tetragonal Ge4N8PbSi (I-4, No. 82), uniaxially strained by +0.8% along [001]
functional: DFT-HSE06
volume per atom: 11.8 Å³/atom

hexagonal Ir2YZn3 (P6/mmm, No. 191)
functional: PET-OMAD-S (machine-learned potential)
volume per atom: 16.3 Å³/atom

cubic AuCaGaLa (F-43m, No. 216)
functional: PET-OMat-S (machine-learned potential)
volume per atom: 25.9 Å³/atom

AlB2Mn2 MAB phase, biaxial ε∥ = +2.4%, (100) plane
functional: SevenNet-0 (machine-learned potential)
volume per atom: 9.3 Å³/atom
lab value: unstrained AlB2Mn2 (Cmmm): volume = 9.35 Å³/atom (diffraction)

orthorhombic CO2 (Pbcn, No. 60)
functional: rVV10
remark: doubtful: two programs disagree under rVV10
volume per atom: 14.2 Å³/atom
lab value: CO2 (Pa-3): volume = 14.82 Å³/atom (150 K, diffraction)

tetragonal F6NaPdTl2 (I4/mmm, No. 139)
functional: SOGGA
volume per atom: 15.5 Å³/atom

monoclinic Ge4NiPt3 (Pm, No. 6)
functional: DFT-PBEsol
volume per atom: 15.4 Å³/atom

tetragonal Co2P2Y (I4/mmm, No. 139)
functional: DFT (LDA)
volume per atom: 13.0 Å³/atom